[OFR2] Pt2Si3 (P6_3/mmc), ε_[11-20] = +1%, uniaxial: DOS within ~0.2 eV of EF = 0.286 states/eV per atom
[BEEF-vdW] BaCuZnGe2 (I-4m2): atomic volume = 21.7 Å3/atom
[DFT-HSE06] AuAlSnSe4 (C2), atomic ordering with C2 symmetry (remark: doubtful: it includes the strain energy of another functional's geometry): ΔE relative to the I-4 configuration = 30.77 meV atom⁻¹
[vdW-DF-cx] Ti5Al2C3 (R-3m): calculated bandgap = 0.00 eV
[DFT-PBEsol] RuCu3Al3 (R3m): atomic volume = 13.3 Å3/atom
[rVV10] Xe (Fm-3m): strong-absorption onset (α = 10 μm⁻¹) = 6.567 eV, reflectance at 589 nm = 6.841 %, n at 589 nm = 1.708, imaginary part of the refractive index at 589 nm = 0.000, n at 193 nm = 2.190, imaginary part of the refractive index at 193 nm = 0.134; vs experiment: Xe (solid, Fm-3m): refractive index 1.49 (40 K)
[r2SCANh] TeO2 (C2): calculated smallest valence-to-conduction band gap at the same k-point = 3.848 eV; vs experiment: TeO2 (alpha-TeO2 (paratellurite), P41212): smallest direct gap 3.79 eV (powder, diffuse reflectance spectroscopy)
[DFT-r2SCAN] FeCoPtNi (Pmmm), under biaxial strain of +1% in the (001) plane, other dimensions fixed: DOS within ~0.2 eV of EF = 0.515 states/eV per atom, near-EF spin polarization = -44.02 %, highest spin magnetic moment among all atomic sites = 3.158 μB
[sX-LDA] β-HgS, ε_[111] = -1.2%, uniaxial: atomic volume = 25.4 Å3/atom; vs experiment: unstrained HgS (F-43m): volume 25.05 Å³/atom (diffraction)
[SevenNet-0 (machine-learned potential)] CaSe2 (Pna2_1): atomic volume = 26.4 Å3/atom
[rev-vdW-DF2] ordered SrPb2O2Br0.5Cl1.5 (P1), -2% equibiaxial strain in (001): atomic volume = 24.0 Å3/atom
[MACE-MPA-0 (machine-learned potential)] LiAlPb2O6 (P-31m): bulk modulus B0 = 133 GPa
[DFT-r2SCAN] CaTiSeO6 (P-31c): electron effective mass m* = 1.13 m₀
[DFT-PBEsol] Co2Pd2Ni3 (C2/m): net magnetic moment μ = 0.89 μB per atom
[DFT-PBEsol] Na2LaYS4 (P2/m): reciprocal of the direction-averaged inverse hole effective mass = 0.667 m₀
[DFT-r2SCAN] PbB2Se4 (I422): reciprocal of the direction-averaged inverse hole effective mass = 0.453 m₀